First-principles data

| compound | space group | system | theory | remark | result | observed |
|---|---|---|---|---|---|---|
| intermetallic Zr3Ga2 | P4/mbm | (100) surface plane, 10.9 Å thick layer | DFT-PBEsol | - | specific surface energy 2.20 J/m^2 | - |
| ordered Al0.5Ga1.5O3 | Cm | - | SevenNet-0 (machine-learned potential) | - | ΔHf -2.18 eV/atom | - |
| intermetallic TiTaAl6 | C2/m | - | MACE-MPA-0 (machine-learned potential) | - | ΔHf -0.37 eV/atom | - |
| 4H-copper | - | (0001) surface plane, 14.5 Å thick layer | DFT-PBE | - | density of states N(E) averaged over approximately EF ± 0.2 eV 0.331 states/eV per atom | - |
| Cs5RbCl6 (cesium rubidium chloride) | P-3m1 | neutral hydrogen in an interstitial position, 36-atom simulation cell | DFT-PBEsol | - | net spin magnetization integrated over the cell 1 Bohr magnetons | - |
| FeNiSi2 (iron nickel silicide) | P2_1 | (100) surface plane, 8.9 Å thick layer | PET-OMat-S (machine-learned potential) | - | specific surface energy 1.58 J/m^2 | - |
| rock-salt sodium bromide | - | (110) surface plane, 4.2 Å thick layer | DFT-PBEsol | - | specific surface energy 0.25 J/m^2 | NaBr (Fm-3m): surface energy = 0.178 J/m² ((001) face, extrapolated to 0 K, cleavage or contact angle) |
| intermetallic BaAl4 | I4/mmm | neutral aluminum vacancy (5-fold site), 25-atom simulation cell, +1.5% equibiaxial strain parallel to (001) | DFT (LDA) | - | average nearest-neighbor outward relaxation at the defect site -0.165 Å; largest displacement of a host atom 0.170 Å | - |
| N2OTi2 | Cmc2_1 | (110) surface plane, 15.6 Å thick layer | DFT-PBE | doubtful: the cells may differ in a second way, such as a distortion that only some of them made, so their differences needn't come from the stated change | ionization potential 3.78 eV | - |
| InGa3Se4 | - | Zn substituting for In in a sheet, 1 in 4 | DFT-PBE | doubtful: the moment doesn't fit the electron count, so bands are partly filled on this k-mesh | net spin magnetization integrated over the cell 0.500 Bohr magnetons; maximum atom-resolved spin moment 0.043 Bohr magnetons | - |
| ordered Hf0.5Zr0.5S2 | P-1 | - | PBE+D3(BJ) | - | B0 39 GPa | - |
| intermetallic Fe4Co6MnNi5 | Fmmm | - | DFT-PBEsol | - | density of states N(E) averaged over approximately EF ± 0.4 eV 1.038 states/eV per atom; DOS spin polarization near EF -36.70 %; maximum atom-resolved spin moment 2.714 Bohr magnetons | - |
| B2 MnNi | - | (110) surface plane, 4.1 Å thick layer | DFT-PBEsol | - | net spin moment 2.23 μB per atom | - |
| HfZr3Ti2N6 (hafnium zirconium titanium nitride) | Cm | neutral nitrogen vacancy (next to 2 Hf, 2 Ti and 2 Zr), 36-atom supercell, referenced to the pure elements | DFT-PBEsol | - | formation enthalpy 3.14 eV | - |
| intermetallic TiMn2Sn | Ama2 | - | MACE-MPA-0 (machine-learned potential) | - | V/N 15.8 Å³/atom | - |
| CoNiSi2 (cobalt nickel silicide) | Pmn2_1 | neutral silicon vacancy (site 2 of 2), (100) biaxial strain ε = -1.5% (indexed on the ordered crystal's axes), 32 atoms per cell, elemental reference states | MACE-MPA-0 (machine-learned potential) | - | formation enthalpy 2.80 eV | - |
| ordered HfMo0.5W0.5O5 | Cm | - | WC | doubtful: it includes the strain energy of another functional's geometry | ΔHf -2.59 eV/atom | - |
| S3Se3TaY | Pm | - | PBE+D3(BJ) | - | ΔHf -0.99 eV/atom | - |
| CsKS3 (cesium potassium sulfide) | Cmc2_1 | - | DFT-PBEsol | - | polycrystalline shear wave velocity 1.722 km/s; θD^el 184.7 K | - |
| Al2As2GaSb | I-4m2 | (100) surface plane, 4.2 Å thick layer | DFT (r2SCAN) | - | ionization potential 5.29 eV | - |
| rhombohedral bismuth | - | (0001) surface plane, 3.9 Å thick layer | DFT (r2SCAN) | - | specific surface energy 0.15 J/m^2 | Bi (phase not stated): mean surface energy = 0.5 J/m² (513 K) |
| TiRuSi | Pnma | Al substituting for Si, 12.5% Al | DFT-PBE | - | unit-cell parameter a 6.111 Å; b lattice parameter 4.037 Å; lattice constant c 7.163 Å; average distance from the impurity site to the 9 nearest atoms 2.659 Å; lattice volume change on a per-atom basis 1.056 % | - |
| C2SiTa | R3m | phosphorus-on-carbon substitution (next to 3 Si and 1 Ta), 1/14 substitution | PET-MAD-S 1.6 (machine-learned potential) | - | substitution energy 0.17 eV | - |
| alpha-PbO2-type GeO2 | Pbcn | - | DFT-PBE | - | V/N 9.5 Å³/atom | GeO2 (P42/mnm): volume = 9.22 Å³/atom (diffraction) |
| monoclinic lithium sulphate | - | (100) surface plane, 8.1 Å thick layer | DFT-PBE | - | ionization potential 7.17 eV | - |
| ordered Ge0.9Si0.1 | Cm | - | DFT (r2SCAN) | - | unit-cell parameter a 6.919 Å; b lattice parameter 3.994 Å; lattice constant c 16.46 Å | - |
| Ta5VC6 (tantalum vanadium carbide) | C2/m | (100) surface plane, 6.6 Å thick layer | DFT (LDA) | - | vacuum work function 3.77 eV | - |
| rock-salt gallium(III) nitride | Fm-3m | (001) surface plane, 12.7 Å thick layer | DFT (r2SCAN) | - | ionization potential 4.79 eV | GaN (P63mc): ionisation energy = 7.5 eV (p-type; sum of electron affinity and band gap) |
| SnS (tin(II) sulfide) | Pnma | (010) surface plane, 4.0 Å thick layer | DFT-PBEsol | - | ionization potential 5.17 eV | SnS (Pnma): ionisation energy = 4.71 eV (single crystal, 300 K, XPS) |
| Hg4Te3Se | P-43m | - | DFT (LDA) | - | max. Γ phonon freq. (computed cell) 159.7 1/cm; E_mix (ref. HgTe and HgSe, both F-43m) 9.051 meV/atom | - |
| HfPtSi (hafnium platinum silicide) | Pnma | neutral hafnium vacancy, 24-atom simulation cell | DFT (r2SCAN) | - | average nearest-neighbor outward relaxation at the defect site -0.027 Å; largest displacement of a host atom 0.129 Å | - |
| LaSc2RuO6 (lanthanum scandium ruthenium oxide) | R3 | germanium-on-ruthenium substitution, 1/4 substitution | DFT (r2SCAN) | - | net spin magnetization integrated over the cell 2 Bohr magnetons; maximum atom-resolved spin moment 0.422 Bohr magnetons | - |